Simulation summary

PbCs2Br4 (C2/m), (1 0 0) surface, 12.5 Å film by HISS+SOC => E_vac − E_CBM 2.6 eV
In5Ir2 (C2/c), (0 0 1) surface, 7.6 Å film by LDA => DOS within ~0.2 eV of EF 0.454 states/eV per atom
scheelite-type MoCaO4 (I4_1/a), Pt dopant on a Mo site (Pt_Mo), 1 in 4 by HISS (remark: doubtful) => calculated largest Eg near the Fermi energy 2.149 eV; vs observed: undoped MoCaO4 (tetragonal scheelite, I41/a): band gap = 4.5 eV (single crystal, optical absorption)
Al3AuLa3Si2 (P-62m) by HISS => DOS within ~0.2 eV of EF 0.360 states/eV per atom
Hf3C2Si (P63/mmc), neutral Hf vacancy (6-fold site), 36-atom cell, from the pure elements by r²SCAN => E_form 7.4 eV
Ca3AsP2 (P-62m), neutral N interstitial (N_i), 36-atom cell, from the pure elements by r²SCAN => E_form 0.3 eV
Ga2Al4CrTi (P4/mmm) by r²SCAN => net spin moment 0.3 μB per atom
ordered Ir3Sn0.25Ge0.75 (P-42m) by PET-OMat-S (machine-learned potential) => V/N 15 Å³/atom
Sn3GaSc2 (I4_1/amd) by r²SCAN => DOS within ~0.4 eV of EF 0.453 states/eV per atom
CsTeSe3 (P2_1/c), (0 0 1) surface, 13.1 Å film by HISS => IP 4.4 eV
LaSrSi3 (Cmcm), neutral Si self-interstitial (Si_i), 30-atom cell by HSE => DOS within ~0.4 eV of EF 0.408 states/eV per atom
ZnTa2O6 (P42/mnm), Sb substituting for Ta, 1 in 8 by HSE => calculated largest Eg near the Fermi energy 4.312 eV, calculated electronic gap between occupied and empty levels 4.312 eV; vs observed: undoped ZnTa2O6 (Pbcn): band gap = 4.36 eV
La2Ir4GeAs3 (P-4m2), Sn substituting for Ge, 1 in 4 by HISS => DOS within ~0.4 eV of EF 0.326 states/eV per atom
AlMn2Si (P4/mmm), neutral Al-site vacancy (V_Al), 32-atom cell by r²SCAN+rVV10 => DOS within ~0.4 eV of EF 0.542 states/eV per atom, spin polarisation in the vicinity of the Fermi level -43.76 %, total spin magnetic moment of the cell 22.25 Bohr magnetons, largest on-site spin moment 2.801 Bohr magnetons
Sn2In3RhLa3 (P-62m), (10-10) surface, 6.6 Å film by GGA-PBEsol => DOS within ~0.2 eV of EF 0.787 states/eV per atom
VInCsCl6 (P312), (11-20) surface, 13.0 Å film by r²SCAN+rVV10 (remark: not the ground state) => specific surface energy 0.3 J/m^2